Simulation summary

At the DFT-r2SCAN level, a neutral V_S center in Pb4SSe2Te (P-1, no. 2) (32-site supercell, all Δμ = 0 relative to the elemental phases) (remark: doubtful) shows a formation energy of 2.42 eV.
At the r2SCAN+SOC level, Sc4BBr3Cl2(010) surface (C2/m, no. 12) (7.2 Å thin film) (remark: doubtful: it includes the strain energy of another functional's geometry) shows a surface energy of 0.93 J/m².
At the DFT-r2SCAN level, La2O3-type diuranium trinitride shows a volume of 13.7 Å³ per atom. When it is measured, the volume is 13.82 Å³/atom (diffraction).
At the DFT (LDA) level, a Tl_Sn center (next to 1 Ge, 1 Si and 2 Sn) in SnGe2Si4 (P1, no. 1) (1 out of 4) shows a density of states within about 0.4 eV of the Fermi level of 0.075 states/eV per atom.
According to DFT-HSE06, a Pt_Rh center in intermetallic Ba6RhPd2Au (R3, no. 146) (1 out of 4) (remark: doubtful: the cells may differ in a second way, such as a distortion that only some of them made, so their differences needn't come from the stated change) has a substitution energy of -1.27 eV.
At the DFT-r2SCAN level, the (100) surface of In2PAs (Pmn21) (4.2 Å film) shows an electron affinity of 3.49 eV.
According to rVV10, a neutral O_i center in anhydrous lithium hydroxide (LiOH) (P4/nmm, no. 129) (48-site supercell, all Δμ = 0 relative to the elemental phases) has a formation energy of 0.96 eV.
According to DFT-r2SCAN, the (10-10) surface of ZnRhF6 (R-3) (7.2 Å film) has a mean distance to the nearest neighbour of 1.885 Å, a distance between the film's outermost nuclei of 7.975 Å and a shortest distance between two atoms of 1.760 Å.